{"compound": "Ba2PbHfO6", "space_group": "P4/mmm", "method": "r2SCAN", "crystallographic density D_x [g/cc]": 8.335, "average nearest-neighbor distance ⟨d_NN⟩ [Å]": 2.260, "a [Å]": 5.968, "c-axis lattice parameter [Å]": 4.231, "mean Hf-site bond distance (CN = 6) [Å]": 2.077}
{"compound": "Ta3NbS10", "space_group": "P4mm, No. 99", "system": "under 1 GPa", "method": "PBE", "computed bandgap [eV]": 0.00}
{"compound": "TiNiAl2", "space_group": "Fm-3m, No. 225", "system": "under 4.5 GPa", "method": "PBEsol", "crystallographic density D_x [g/cc]": 5.015, "average nearest-neighbor distance ⟨d_NN⟩ [Å]": 2.584, "mean Ti-site bond distance (CN = 12) [Å]": 2.718}
{"compound": "TiSiO4", "space_group": "P21/c, No. 14", "method": "r2SCAN", "computed smallest valence-to-conduction band gap at the same k-point [eV]": 1.910}
{"compound": "InBP2", "space_group": "R3m, No. 160", "method": "PET-OMat-S (machine-learned potential)", "formation energy per atom [eV per atom]": 0.14}
{"compound": "Na3As-type Na3Sb", "method": "PBEsol", "V/N [Å³ per atom]": 28.9, "experiment": "volume = 29.48 Å³/atom (diffraction)"}
{"compound": "PbCaRu2O6", "space_group": "I-42m", "system": "-1% uniaxial strain along [100]", "method": "PBE", "computed bandgap [eV]": 0.00}
{"compound": "AuCuSn8", "space_group": "C222, No. 21", "system": "under uniaxial strain of -1% in the [100] direction", "method": "PBEsol", "remark": "doubtful: the k-mesh, or the interpolation on it, may be too coarse", "average lateral strain [%]": 0.397}
{"compound": "TiAl", "space_group": "P-3m1, No. 164", "method": "PBEsol", "a [Å]": 2.922, "c-axis lattice parameter [Å]": 8.882, "crystallographic density D_x [g/cc]": 3.784, "average nearest-neighbor distance ⟨d_NN⟩ [Å]": 2.774, "experiment": "TiAl (P4/mmm): density = 3.91 g/cm³"}
{"compound": "WMo3S2Se6", "space_group": "Cm, No. 8", "system": "(100) in-plane biaxial strain of -4.5%", "method": "HSE06+D3(BJ)-ATM", "computed bandgap [eV]": 1.48}
{"compound": "Ga2AlAs3", "space_group": "P3m1", "method": "PBEsol", "remark": "without LO-TO splitting", "highest Γ-point phonon frequency [cm⁻¹]": 363}
{"compound": "Si4GeCSn2", "space_group": "Pm, No. 6", "method": "r2SCAN", "remark": "doubtful: it includes the strain energy of another functional's geometry", "formation energy per atom [eV per atom]": 0.30}
{"compound": "wurtzite ZnS", "space_group": "P63mc", "system": "-2.4% biaxial strain in the (0001) plane", "method": "MACE-MPA-0 (machine-learned potential)", "V/N [Å³ per atom]": 19.6, "experiment": "unstrained ZnS (P63mc): volume = 19.81 Å³/atom (diffraction)"}
{"compound": "ZrTaC2", "space_group": "Pmmm, No. 47", "method": "PET-OMAD-S (machine-learned potential)", "formation energy per atom [eV per atom]": 0.15}
{"compound": "ZrGe2Si3N8", "space_group": "Pm, No. 6", "method": "MACE-MPA-0 (machine-learned potential)", "remark": "without LO-TO splitting", "highest Γ-point phonon frequency [cm⁻¹]": 896}
{"compound": "Si3As4", "space_group": "P31c, No. 159", "system": "(0001) in-plane biaxial strain of -1.2%", "method": "HSE03", "computed bandgap [eV]": 0.63}
{"compound": "WMoIr2Co4", "space_group": "Amm2", "method": "PBEsol", "electronic DOS in a window of about ±0.2 eV centered on the Fermi energy [states/eV per atom]": 0.793, "spin polarisation in the vicinity of the Fermi level [%]": 8.36, "largest local spin magnetic moment μ_spin [Bohr magnetons]": 0.531}
{"compound": "BaSrZr2O6", "space_group": "Fm-3m, No. 225", "system": "[110]–[001] shear strain: +3.38%", "method": "optB88-vdW", "energy relative to the unstrained structure [meV/atom]": 4.462, "shear stress τ [GPa]": 2.857}
{"compound": "Pb3S2Te", "space_group": "P-3m1, No. 164", "method": "r2SCAN", "remark": "without LO-TO splitting", "highest Γ-point phonon frequency [cm⁻¹]": 222}
{"compound": "TiSi5N8", "space_group": "R-3m, No. 166", "method": "PBE", "m_e* [m_0]": 0.65}
{"compound": "Pt2Ir2SiGe3", "space_group": "Pm, No. 6", "method": "LDA", "computed bandgap [eV]": 0.00}
{"compound": "Mg4SnSiO8", "space_group": "P3m1, No. 156", "system": "+1.5% uniaxial deformation along [0001], cell otherwise fixed", "method": "rigid-ion Morse (force field)", "energy relative to the unstrained structure [meV/atom]": 2.104, "uniaxial stress (tension positive) [GPa]": 3.809}
{"compound": "antifluorite K2Te", "method": "HSE06@PBE", "computed bandgap [eV]": 2.86}
{"compound": "CaLa2HfZn4", "space_group": "R-3m", "system": "+1% uniaxial strain along [0001]", "method": "PBEsol", "electronic DOS in a window of about ±0.2 eV centered on the Fermi energy [states/eV per atom]": 0.963, "energy relative to the unstrained structure [meV/atom]": 0.498, "uniaxial stress (tension positive) [GPa]": 0.798}